Nb6C5N [P-31m, trigonal], (0001) biaxial strain, ε = -1%; r²SCAN; density of electronic states g(E) within roughly 0.4 eV on either side of the Fermi level: 0.412 states/eV per atom; E_strain: 4.924 meV per atom; average of the two in-plane principal stresses (tension taken as positive): -6.519 GPa
beta-PbO; rev-vdW-DF2; mean atomic volume: 19.7 Å³/atom; vs lab value: volume 19.30 Å³/atom (diffraction)
PbHgZn2Te4 [P3m1]; HSE; theoretical bandgap energy: 1.24 eV
ZrPt3Se5Te3 [P3m1]; HSE; density of electronic states g(E) within roughly 0.4 eV on either side of the Fermi level: 0.211 states/eV per atom
K2PbCl4 [C2/m, monoclinic], (001) biaxial strain, ε = +0.8%; HSE; theoretical bandgap energy: 4.34 eV
BeAs2 [C2/c, monoclinic]; HSE; theoretical bandgap energy: 1.06 eV
Si2CSn [Pmm2, orthorhombic], under 1.5 GPa pressure; r²SCAN (remark: doubtful: the average over energy may be far from the value at the Fermi level itself, and can even change the other way); density of electronic states g(E) within roughly 0.2 eV on either side of the Fermi level: 0.380 states/eV per atom
Pb3Ge5 [R3m, rhombohedral]; r²SCAN; density of electronic states g(E) within roughly 0.2 eV on either side of the Fermi level: 0.351 states/eV per atom
RbAgSiCl6 [P312, trigonal], under 1 GPa pressure; GGA-PBEsol; mean atomic volume: 27.1 Å³/atom
Nb2Fe2In [P4/mbm, tetragonal]; GGA-PBEsol; ΔH_f: -0.04 eV per atom
Li2ThBi2 [P-3m1]; r²SCAN; mean atomic volume: 28.7 Å³/atom
BaYbCu2Se2F2 [P4mm, tetragonal]; SevenNet-l3i5 (machine-learned potential); mean atomic volume: 18.6 Å³/atom